Computed values

LiOH (P4/nmm) was studied in r2SCAN+rVV10, where its ΔE_f equals -1.66 eV/atom. Measurements on LiOH (P4/nmm) find a formation enthalpy of -487.23 kJ/mol (298 K).
Within PBE0, USi3 (Pm-3m) is found to have a U spin magnetic moment m_s of 1.44 μB.
CeMoO4Cl (Pc) was studied in r2SCAN+D4, where its ΔE_f equals -2.77 eV/atom.
Within HSE06+D3, zircon GdVO4 is found to have a lattice parameter along the a axis of 7.156 Å and a c of 6.293 Å. Measurements on it find a = 7.211, c = 6.35 Å (zircon type, X-ray diffraction).
MgNb2O6 (Pbcn) was studied in HSE06+D3, where its volume per atom equals 11.0 Å³/atom. Experimentally, it has a volume of 11.31 Å³/atom (diffraction).
Within r2SCANh, MgO (Fm-3m) is found to have an orientation-averaged shear modulus G of 139 GPa, an isotropic Young's modulus of 328 GPa, a ν (polycrystalline) of 0.181, a c11 of 320 GPa, a c12 of 96.7 GPa and a c13 of 96.7 GPa. When it is measured, the shear modulus is 130.3 GPa (periclase, 298 K, isotropic average), the Young's modulus is 300 GPa (298 K), the Poisson's ratio is 0.18 (cubic), the C11 is 297 GPa (rocksalt, 298 K) and the C12 is 95.36 GPa.
UAs2 (P4/nmm) was studied in r2SCAN+rVV10, where its lattice parameter along the a axis equals 3.972 Å and its c equals 8.202 Å. Experimentally, it has a = 3.954, c = 8.116 Å (Cu2Sb type (C38), X-ray powder diffraction).
PbFeO(BO3) (Pnma) was studied in r2SCANh (remark: in its own antiferromagnetic order), where its magnetic moment equals 0.00 μB per atom.
Within PBE0, V6O13 (C2/m) is found to have an incompressibility of 174 GPa.
Within r2SCAN+rVV10, CuH (P63mc) is found to have an incompressibility of 124 GPa. In the lab, it shows a bulk modulus of 72.5 GPa (298 K, DAC XRD compression).
Within optB86b-vdW, Ba2YInTe5 (Cmc21) is found to have a ΔE_f of -1.35 eV/atom.
tenorite (CuO) was studied in rev-vdW-DF2 (remark: without LO-TO splitting), where its highest optical phonon frequency at Γ equals 525 1/cm. In experiments on it, the highest zone-centre phonon is 633.5 cm⁻¹ (monoclinic tenorite, powder, in situ Raman).
Within B3LYP, BaSm2CuO5 (Pnma) is found to have a lattice parameter along the a axis of 12.483 Å, a lattice parameter b of 5.807 Å and a c of 7.437 Å. In the lab, BaSm2CuO5 (Pnma) shows a = 12.405, b = 5.744, c = 7.283 Å (diffraction, on the paper's own axes).
Ag8SnSe6 (Pmn21) was studied in r2SCAN0 (remark: it relaxed far from the starting structure), where its volume per atom equals 23.3 Å³/atom. In experiments on it, the volume is 22.80 Å³/atom (diffraction).
Within vdW-DF3-opt2, pyrite-type MnTe2 (Pa-3) is found to have a volume per atom of 22.9 Å³/atom. Experimentally, MnTe2 (Pa-3) has a volume of 27.89 Å³/atom (diffraction).
chalcopyrite CdSnAs2 was studied in r2SCAN0, where its ΔE_f equals -0.24 eV/atom. In experiments on it, the formation enthalpy is -60.7 kJ/mol.
Within BLYP, celestine (SrSO4) is found to have a volume per atom of 13.9 Å³/atom. In the lab, it shows a volume of 12.83 Å³/atom (diffraction).
Within SCAN, gamma-TiAl (P4/mmm) is found to have a ΔE_f of -0.44 eV/atom. As measured, TiAl (P4/mmm) has a formation enthalpy of -72.7 kJ/mol.
Within r2SCANh, scheelite-type CaWO4 is found to have an ε_s of 10.1. In the lab, it shows a static permittivity of 10 (ceramic, microwave frequency, sintered 1150 C).
LiSn2As2 (R-3m) was studied in vdW-DF2, where its volume per atom equals 27.6 Å³/atom.
Within r²SCAN, Y3Ga5O12 (Ia-3d) is found to have a ΔE_f of -2.81 eV/atom.
Within BEEF-vdW, V2AlC MAX phase (P63/mmc) is found to have an incompressibility of 174 GPa. Measurements on it find a bulk modulus of 201 GPa (powder, synchrotron X-ray diffraction in diamond-anvil cell).
Na2CdGe2Se6 (Cc) was studied in BEEF-vdW, where its lattice parameter along the a axis equals 7.760 Å, its lattice parameter b equals 13.494 Å, its c equals 12.456 Å and its unit cell parameter beta equals 98.40 degrees.
Within PBE0, Eu2O2(SO4) (C2/c) is found to have a volume per atom of 12.4 Å³/atom. In experiments on it, the volume is 12.36 Å³/atom (diffraction).